Computed values

Crystal; Symmetry; Case; Method; Remark; Result; measured
triclinic Cu3AgGe2S4Te2; P1, triclinic; -; MACE-MPA-0 (machine-learned potential); -; volume 23 Å³ per atom; -
rhombohedral SrAg2Al; R-3m, rhombohedral; -; optB88-vdW; -; lowest optical phonon at the zone centre (negative if imaginary) 85.44 cm⁻¹; -
Au3Ag2; C2/m; at 2 GPa; HSE06 hybrid DFT; -; calculated band gap 0.0 eV; -
MgTiCu4; F-43m; -; SCAN; -; volume 13 Å³ per atom; -
MgPt6Sn; P4/mmm; on the lattice of MgPt6Al; HSE06 hybrid DFT; -; calculated band gap 0.0 eV; -
trigonal KNaCu2Te2; P-3m1, trigonal; -; r2SCAN meta-GGA; -; "mean lattice thermal conductivity at 300 K 2.360 W/(m K); lattice thermal conductivity across the c axis at 300 K 3.174 W/(m K); lattice thermal conductivity along the c axis at 300 K 0.733 W/(m K); mean lattice thermal conductivity at 300 K with a single isotope of each element 2.386 W/(m K)"; -
monoclinic Sc3HfZr2Ni6; C2/m, monoclinic; biaxial ε∥ = -1%, (001) plane; optB88-vdW; -; density of states within about 0.4 eV of the Fermi level 0.885 states/eV per atom; -
3R-niobium(IV) selenide; R3m, rhombohedral; -; vdW-DF3-opt2; -; "density of states within about 0.2 eV of the Fermi level 0.935 states/eV per atom; mean Fermi velocity 2.433 10⁵ m/s"; -
tetragonal MoNiSi2; P4/nmm, tetragonal; -; DFT-LDA; -; density of states within about 0.2 eV of the Fermi level 0.228 states/eV per atom; -
rhombohedral SrCuZnGa; R3m, rhombohedral; -; PET-OMat-S (machine-learned potential); -; "elastic constant C44 12.60 GPa; Poisson's ratio (Hill average) 0.284; longitudinal speed of sound in a polycrystal 3.629 km/s; transverse speed of sound in a polycrystal 1.991 km/s; elastic Debye temperature 234.6 K"; -
orthorhombic ordered PtSe0.5S0.5; Fmmm, orthorhombic; -; DD-r²SCANH; -; calculated band gap 1.0 eV; -
hexagonal rhodium monoboride; P-6m2, hexagonal; -; GGA-PBEsol; -; "resistivity from phonons at 300 K (in the basal plane) 37.87 μΩ cm; resistivity from phonons at 300 K (along c) 78.36 μΩ cm; electron-phonon coupling constant λ 0.489; electrons' mean free path at 300 K 4.911 nm"; -
tetragonal Ti3Ru2Zn; P4/mmm, tetragonal; -; PET-OMAD-S (machine-learned potential); -; bulk modulus 165 GPa; -
orthorhombic Mg4Bi2AsPO12; Amm2, orthorhombic; -; r2SCAN meta-GGA; without LO-TO splitting; highest zone-center phonon 1109 cm⁻¹; -
hexagonal ZrTiSi; P-62m, hexagonal; -; GGA-PBEsol; -; "lowest optical phonon at the zone centre (negative if imaginary) 163.2 cm⁻¹; resistivity from phonons at 300 K (in the basal plane) 75.13 μΩ cm; resistivity from phonons at 300 K (along c) 17.63 μΩ cm; electron-phonon coupling constant λ 0.202; electrons' mean free path at 300 K 6.744 nm"; -
trigonal In4NAs3; P3m1, trigonal; -; r2SCAN meta-GGA; without LO-TO splitting; highest zone-center phonon 501 cm⁻¹; -
cubic zinc telluride; F-43m, cubic; sheared by +6.75% between the [001] and [110] axes; GGA-PBEsol; doubtful; "mean electronic relative permittivity 9.172; long-wavelength refractive index (mean over directions) 3.029"; "unstrained ZnTe (F-43m): electronic permittivity = 7.4; unstrained ZnTe (cubic, F-43m): refractive index = 2.99 (at 633 nm)"
monoclinic LiCuP2; C2/m, monoclinic; -; sX-LDA; -; calculated band gap 0.3 eV; -
monoclinic Mg6SeSTe4; C2/m, monoclinic; -; HSE06 hybrid DFT; -; volume 24 Å³ per atom; -
rhombohedral Na2SrGeBr6; R3, rhombohedral; in the Na2SrSnBr6 lattice; GGA-PBEsol; -; calculated smallest direct gap 3.568 eV; -
Hf2PtSe3STe2; Cm; +2% biaxial strain in the (001) plane; DFT-LDA; -; calculated smallest direct gap 0.470 eV; -
hexagonal Pd2Si3; P6_3/mmc, hexagonal; uniaxial [0001] strain of +1.2%; rev-vdW-DF2; -; volume 16 Å³ per atom; -
orthorhombic HfMoGe; Pnma, orthorhombic; uniaxial [010] strain of +1%; GGA-PBEsol; -; "density of states within about 0.4 eV of the Fermi level 0.460 states/eV per atom; energy relative to the unstrained cell 0.725 meV/atom; uniaxial stress, positive in tension 1.405 GPa"; -
L12 TiPd3; -; -; r2SCAN meta-GGA; -; "lattice constant a 3.893 Å; density 10.33 g/cm³; mean distance to the nearest neighbour 2.753 Å; shortest distance from Pd to its first shell of neighbours 2.753 Å; longest distance from Pd to its first shell of neighbours 2.753 Å"; a = 3.82 Å (diffraction)